Computed values

## trivanadium pentoxide (V3O5) in P2_1/c, #14
r2SCAN+U results
theoretical band gap E_g: 0.35 eV
measured: V3O5 (P2/c): optical gap = 0.62 eV (298 K)

## SnMoCl6 in P2
r2SCAN+U+rVV10 results
theoretical band gap E_g: 0.79 eV

## zirconia (ZrO2) in P4/n, #85
r2SCAN+rVV10 results
theoretical band gap E_g: 3.92 eV
measured: ZrO2 (phase not stated): band gap = 5.8 eV (indirect)

## PdPoF4 in I4/mcm, #140, spin polarization neglected
r2SCAN+rVV10 results
theoretical band gap E_g: 0.00 eV

## LaCaH5 in R3m, #160
DD-r2SCANH with spin-orbit coupling results
theoretical band gap E_g: 1.84 eV

## gallium germanium telluride (GaGeTe) in R-3m, #166
HSE results
theoretical band gap E_g: 0.86 eV

## RbYbI3 in Pnma
r²SCAN results
theoretical band gap E_g: 1.01 eV

## Na2SiB2O6 in R-3, #148
r2SCAN+rVV10 results
theoretical band gap E_g: 5.89 eV

## TiCu2O3 in C2/m, #12
HSE results
theoretical band gap E_g: 2.40 eV

## Ba2AcBiO6 in Fm-3m
HSE results
theoretical band gap E_g: 3.61 eV

## Sr2Ge5S12 in P1, #1
HSE results
theoretical band gap E_g: 2.36 eV

## NdZrAs in P4/nmm
r2SCAN+rVV10 results
remark: 4f levels left out
theoretical band gap E_g: 0.00 eV

## Cs3CoO5 in C2/m, #12
r2SCAN+U results
theoretical band gap E_g: 0.76 eV

## BiBaO2Cl in P-4m2, #115
HSE results
theoretical band gap E_g: 4.27 eV
measured: BiBaO2Cl (Cmcm): band gap = 3.71 eV (powder, UV-vis diffuse reflectance)

## lead tetrafluoride (PbF4) in I4_1/a, #88
HSE results
theoretical band gap E_g: 3.60 eV

## CuLuSrS3 in Cmcm, #63
HSE results
theoretical band gap E_g: 2.27 eV

## K2CuRhCl6 in Fm-3m
r2SCAN+rVV10 results
theoretical band gap E_g: 0.58 eV

## potassium bisulfate (KHSO4) in P2_12_12_1, #19
r²SCAN results
theoretical band gap E_g: 6.19 eV

## SnLi2SeS2 in Cmc2_1, #36
r²SCAN results
theoretical band gap E_g: 2.55 eV

## Ba2Mg(BO3)2 in R-3m
G0W0 with spin-orbit coupling results
theoretical band gap E_g: 7.67 eV

## NiCuK2Cl6 in P2_1/c, #14
HSE results
theoretical band gap E_g: 2.34 eV

## FeCH3PO3·H2O in Pc, #7
HSE results
theoretical band gap E_g: 4.08 eV

## AlZn2NaS4 in I-4, #82
G0W0 with spin-orbit coupling results
theoretical band gap E_g: 4.21 eV

## Bi2PbO6 in P-31m, #162
r²SCAN results
theoretical band gap E_g: 0.78 eV
measured: optical gap = 1.92 eV (PbSb2O6 type, diffuse reflectance)